Calculated properties

Compound	Space group	Case	experiment	Theory	Remark	Result
Co-Ni-Al compound CoNiAl2	No. 25	ε_[001] = -0.5%, uniaxial	-	PET-MAD-S 1.6 (machine-learned potential)	-	V/N 12.0 Å³ per atom
ordered BiSbSe1.5Te1.5	No. 160	ε_[1-100] = +2%, uniaxial	-	PBE+D3(BJ)	-	energy relative to the unstrained structure 2.111 meV/atom; σ (uniaxial, tension positive) 1.142 GPa
Sr2NiTeO6	I4/m	-	Sr2NiTeO6 (C2/m): optical gap = 3.97 eV (at room temperature, by diffuse reflectance, on a powder)	PBEsol	-	calculated band gap 0.17 eV
titanium tungsten carbide (Ti3W3C5)	No. 8	-	-	PBEsol	-	minimum distance from C to its nearest neighbors 2.022 Å; maximum distance from C to its first-shell neighbors 2.190 Å
Cs2Pb2Cl3Br3	P-4m2	-	-	PET-OMAD-S (machine-learned potential)	-	configurational energy (Pmmm ordering taken as zero) 6.799 meV/atom
cobalt tantalum sulfide (CoTaS4)	No. 187	at p = 0.5 GPa	-	SCAN	-	calculated band gap 0.00 eV
FeNaP3O9	No. 188	-	-	PBE+U	-	magnetization M 0.00 μ_B/atom
indium triiodide (InI3)	-	2D form	-	PBE	without LO-TO splitting	highest-frequency Γ mode without LO–TO splitting 168 1/cm